First-principles data

compound & space group & case & method & calculated minimum direct band gap [eV] & measured \\
\hline
ordered KCaAs0.5Sb0.5 & P4mm, tetragonal & - & DFT-r2SCAN & 1.946 & - \\
Ag2HfMoO6 & R-3, rhombohedral & - & HSE06@PBE & 2.836 & - \\
TiSiO4 & F-43m & - & AM05 & 4.250 & - \\
3C-SiC & - & +1.2% [110] uniaxial strain & DFT-PBEsol & 4.341 & unstrained SiC (3C, F-43m): smallest direct gap 5.8 eV (X5v-X1c critical point transition, assigned with band calculation, reflectivity) \\
beta-quartz SiO2 & - & uniaxial strain ∥ [1-100]: +1.5%, transverse dimensions constant & HSE06@PBE & 7.594 & unstrained SiO2 (P42/mnm): optical gap 8.75 eV (single crystal, 290 K, optical absorption threshold) \\
ScCu2AlO4 & P-3m1, trigonal & lattice parameters set to ScCu2GaO4 values & PBE+U+D3(BJ)-ATM & 2.786 & - \\
SnO2 & P6222, hexagonal & lattice parameters set to TiO2 values & DFT-PBEsol & 2.306 & unstrained SnO2 (P42/mnm): band gap 3.6 eV (300 K, optical) \\
Li8S3O & Pm-3m, cubic & - & PBE0@PBE & 4.736 & - \\